MgZnSSe (Pm), -0.8% equibiaxial strain in (001) / DFT-PBEsol / volume per atom: 22.3 Å³/atom
NbMn$_{2}$Fe (P4/mmm) / DFT-r2SCAN (remark: doubtful: it relaxed to a cell whose proportions differ from the given one's by over 8%) / bulk modulus B$_{0}$: 113 GPa
TaNO$_{2}$F$_{6}$ (C2/m), at 1 GPa / r2SCAN+D3(BJ) / volume per atom: 12.7 Å³/atom
W2S2SeTe, sheet / TASK (remark: doubtful) / ionization energy: 5.53 eV
In7AlSb8 (Pmm2), -1.5% uniaxial strain along [001] / DFT-r2SCAN (remark: doubtful: the cell's symmetry or starting geometry may have kept it from a lower structure) / mean transverse normal strain: 0.196 %
Hf$_{4}$ZrNi$_{5}$ (P4/mmm) / PET-OMat-S (machine-learned potential) / bulk modulus B$_{0}$: 141 GPa
Pt$_{3}$Au$_{5}$ (Cmmm) / DFT (LDA) (remark: doubtful: it includes the strain energy of another functional's geometry) / formation energy from the elements: 0.09 eV per atom
Ta4Al23 (P63/mmc), on the lattice of V4Al23 / DFT-PBEsol / min. optical phonon freq. at Γ (imag. as negative): 61.36 1/cm
TaPt$_{2}$S$_{2}$Se$_{4}$ (P3m1), uniaxially strained by +1% along [11$\bar{2}$0] / r2SCAN+D3(BJ) / lattice parameter a: 3.592 angstrom / c: 17.02 angstrom / density: 8.252 g cm⁻³ / average nearest-neighbour interatomic distance: 2.485 angstrom / distance from platinum to the closest atom in its first coordination shell: 2.406 angstrom / maximum first-shell Pt–neighbour separation r$_{max}$: 2.492 angstrom
Li2MnSiSe4 (I-42m), +0.75% biaxial strain in the (001) plane / PET-OMat-S (machine-learned potential) / volume per atom: 23.7 Å³/atom
ZrPt$_{4}$S$_{7}$Se$_{3}$ (P3m1), +0.8% equibiaxial strain in (0001) / r2SCAN+rVV10 (remark: doubtful: the gap is so narrow that the bands may be crossed or inverted) / calculated lowest direct bandgap: 0.875 eV
InSeO3F (P-1) / DFT-r2SCAN / reciprocal of the direction-averaged inverse hole effective mass: 1.771 m₀
LaLiCdAs$_{2}$ (P3m1) / DFT-r2SCAN / G$_{H}$: 38.36 GPa / polycrystalline Young's modulus (Hill): 94.92 GPa / elastic tensor component C$_{11}$: 113.0 GPa / elastic tensor component C$_{12}$: 31.09 GPa / elastic tensor component C$_{13}$: 36.47 GPa
MgV$_{2}$O$_{4}$ (I4$_{1}$/amd), at 5 GPa / N12 / volume per atom: 9.9 Å³/atom [measured: MgV2O4 (Fd-3m) at ambient pressure: volume 10.66 Å³/atom (diffraction)]
Sc$_{2}$NbMo$_{3}$ (R$\bar{3}$m) / PET-MAD-S 1.6 (machine-learned potential) / min. optical phonon freq. at Γ (imag. as negative): 155.9 1/cm
Pt$_{3}$Cu$_{2}$ (R$\bar{3}$m), at 5 GPa / DFT-HSE06 / volume per atom: 13.7 Å³/atom